DFT results

crystal  space group  case  functional  remark  result  observed
Cd2SnO4  Fd-3m  -  SevenNet-l3i5 (machine-learned potential)  -  average volume per atom 14.5 Å³ per atom  Cd2SnO4 (Pbam): volume = 12.51 Å³/atom (diffraction)
BaSi  #63  at 0.5 GPa  DFT (r2SCAN)  doubtful  avg. Fermi velocity v$_{F}$ 3.284 10⁵ m/s  -
CuScO2  P-6m2  at 7.5 GPa  DFT-PBE  -  calculated band gap 0.00 eV  CuScO2 (phase not stated) at ambient pressure: band gap = 3.5 eV
Gd3CSb  Pm-3m  +4.5% shear strain between [110] and [001]  DFT-PBE  -  net spin moment 4.29 μB per atom  -
MoSnSe4  -  sheet  PBE+SOC  -  electronic density of states near the Fermi level (within about 0.2 eV) 0.576 states/eV per atom  -
NbAlC2  P4/mmm  -  TPSS  -  calculated band gap 0.00 eV  -
TaGaF5  Immm  -  DFT (LDA)  doubtful: it relaxed to a cell whose proportions differ from the given one's by over 8%  electronic density of states near the Fermi level (within about 0.2 eV) 0.587 states/eV per atom  -
MoC$_{2}$  #180  -  DFT (LDA)  doubtful: it includes the strain energy of another functional's geometry  ΔH$_{f}$ 1.16 eV atom⁻¹  -
Cu2SnO4  I-42m  -  DFT-PBEsol  -  ΔH$_{f}$ -0.79 eV atom⁻¹  -
LiZnAuSn  #216  at 1.5 GPa  PET-OMAD-S (machine-learned potential)  -  average volume per atom 16.7 Å³ per atom  -
Cs$_{2}$CoS$_{2}$  #72  -  PET-OMat-S (machine-learned potential)  -  average volume per atom 32.2 Å³ per atom  -
ZrN  P63/mmc  -1% biaxial strain in the (11-20) plane  PET-MAD-S 1.6 (machine-learned potential)  -  average volume per atom 11.8 Å³ per atom  unstrained ZrN (Fm-3m): volume = 11.99 Å³/atom (diffraction)
Ca$_{2}$ZrTaO$_{6}$  #123  -  DFT (r2SCAN)  -  crystallographic density D$_{x}$ 5.578 g/cm³; mean nearest-neighbour distance 2.174 Å; cell parameter a 5.737 Å; c-axis lattice parameter 4.055 Å; ⟨d⟩ from the Ca site to its 12 NNs 2.868 Å  -
PtSi  P213  -  PET-MAD-S 1.6 (machine-learned potential)  -  average volume per atom 14.9 Å³ per atom  PtSi (Pnma): volume = 14.95 Å³/atom (diffraction)
ZrSi$_{4}$C$_{5}$  #156  -  DFT-PBE  -  calculated min. direct gap 0.798 eV  -
Y$_{4}$Se$_{3}$  #166  -  PET-OMat-S (machine-learned potential)  without LO-TO splitting  maximum zone-center phonon frequency (no LO-TO splitting) 209 cm-1  -